First-principles data

formula  space group  system  experiment  method  remark  result
wurtzite-derived Mg2PN3  -  -  volume 10.87 Å³/atom (diffraction)  PBEsol  -  volume per atom 10.8 Å3/atom
AgZnTe2  Aem2  -  -  PET-OMAD-S (machine-learned potential)  -  Voigt–Reuss–Hill shear modulus 7.70 GPa; polycrystalline Young's modulus (Hill) 21.98 GPa; ω_max(Γ) of the simulation cell 183.6 cm-1; ΔE vs. I-42d order -1.498 meV per atom; Hill-averaged Poisson ratio 0.427; longitudinal wave velocity of the polycrystalline aggregate 3.130 km s⁻¹
zirconium disulfide  #166  -  -  LDA  -  volume per atom 21.7 Å3/atom
In2GaAl2As5  #119  -  -  mBEEF  -  volume per atom 25.1 Å3/atom
Ag5PdAl  P1  -  -  EAM (force field)  -  volume per atom 16.5 Å3/atom
K2ScH5  #123  -  -  r2SCAN  -  heat of formation -0.34 eV atom⁻¹
InFeGaF6  #5  -  -  AM05  doubtful: it includes the strain energy of another functional's geometry  heat of formation -2.15 eV atom⁻¹
Li2CaAg2P2  #166  -  -  r2SCAN  -  N(E) within ~0.2 eV of EF 0.073 states/eV per atom
Sr2CuGaO3S  P4/nmm  +5.4% shear strain between [001] and [110]  -  SevenNet-l3i5 (machine-learned potential)  -  elastic strain energy 6.550 meV per atom; τ_shear 2.585 GPa
ScRhCoSi2  I-4m2  -  -  BEEF-vdW  -  N(E) within ~0.4 eV of EF 0.512 states/eV per atom
Re3TiS4Te4  #160  -  -  r2SCAN  -  volume per atom 22.4 Å3/atom
CoCu  #5  -  -  PBEsol  -  heat of formation 0.15 eV atom⁻¹
Al5Ga3P4As4  P1  -4.5% uniaxial strain along [100]  -  PBEsol  -  calculated band gap 0.00 eV
Ca2MgAg4Zn3  #115  -  -  PET-MAD-S 1.6 (machine-learned potential)  -  volume per atom 20.7 Å3/atom
Hg2PoTe  P4/mmm  +1% uniaxial strain along [110]  -  PBEsol  -  minimum optical phonon frequency ω_min at the Γ point (imaginary modes negative) 17.07 cm-1
SrPtP6  #12  -  -  r2SCAN  -  Voigt–Reuss–Hill shear modulus 28.38 GPa; polycrystalline Young's modulus (Hill) 72.04 GPa; Hill-averaged Poisson ratio 0.269; longitudinal wave velocity of the polycrystalline aggregate 4.485 km s⁻¹; transverse wave speed cT in a polycrystalline solid 2.520 km s⁻¹